First-principles data

We ran SevenNet-0 (machine-learned potential) on InGaAlAs₃ in P3m1 and found that its cell volume per atom is 25.6 Å3/atom.

When Ti₃WSi₈ in Amm2 is calculated with GGA-PBEsol, the computed Eg is 0.00 eV.

When In₂AlGaTe₆ in P1 is calculated with MACE-MPA-0 (machine-learned potential), the bulk modulus is 21 GPa.

When InGaS₂ in P-3m1 is calculated with LDA, the cell volume per atom is 22.8 Å3/atom.

We ran SevenNet-0 (machine-learned potential) on Cu3Au-type Mg₃In and found that its cell volume per atom is 22.8 Å3/atom.

We ran SevenNet-0+D3(BJ) (machine-learned potential) on HfPtS₄ in P2/m and found that its lowest zone-center optical phonon frequency (negative if imaginary) is 42.49 cm^-1.

We ran HSE03 on HfTiV₂O₈ in Pm and found that its maximum site-projected spin moment is 0.971 Bohr magnetons.

When Zr2Se3Te in Cm (-1% biaxial strain in the (100) plane) is calculated with r2SCAN+D3(BJ), the a is 14.40 Å, the cell parameter along the b axis is 3.795 Å, the unit-cell edge length c is 6.576 Å, the volumetric mass density is 5.677 g/cc, the mean distance to the closest neighbouring atom is 2.711 Å and the minimum distance from Zr to its nearest neighbors is 2.664 Å.

We ran GGA-PBEsol on Ga₂AlInAsBi₃ in Cm (-1% [010] uniaxial strain) (remark: doubtful) and found that its D(E) averaged from about 0.2 eV below to about 0.2 eV above EF is 0.079 states/eV per atom.

We ran GGA-PBE on tetragonal PbTiO3 in P4mm (remark: doubtful: it relaxed to a cell whose proportions differ from the given one's by over 8%) and found that its cell volume per atom is 14.1 Å3/atom. As measured, PbTiO3 (P4mm) has a volume of 12.62 Å³/atom (298 K, diffraction).

We ran LDA on B₂NP in P-4m2 and found that its cell volume per atom is 8.5 Å3/atom.

We ran PET-OMat-S+D3(BJ) (machine-learned potential) on AgInCl4 in R-3m (remark: without LO-TO splitting) and found that its highest phonon wavenumber at q = 0 (without LO–TO splitting) is 347 cm^-1.

When double perovskite Cs₂CuBiCl₆ is calculated with PBE+D3, the directional harmonic mean hole mass ⟨1/mh*⟩⁻¹ is 0.503 mₑ.

When cubic double perovskite Sr₂GaSbO₆ (-1% isotropic strain within the (110) plane) is calculated with RPBE, the energy difference ΔE with respect to the unstrained lattice is 2.395 meV per atom and the mean in-plane normal stress in the tension-positive convention is -3.006 GPa.

When alpha-ZnCl₂ is calculated with MACE-MPA-0 (machine-learned potential), the bulk modulus is 7 GPa. In the lab, ZnCl2 (distorted CdI2 type) shows a bulk modulus of 45 GPa (high-pressure form).

We ran GGA-PBE on CoNiSi4 in P4/mmm (+2% uniaxial strain along [001]) and found that its D(E) averaged from about 0.2 eV below to about 0.2 eV above EF is 0.208 states/eV per atom, its energy difference ΔE with respect to the unstrained lattice is 1.520 meV per atom and its uniaxial stress σ (positive in tension) is 2.341 GPa.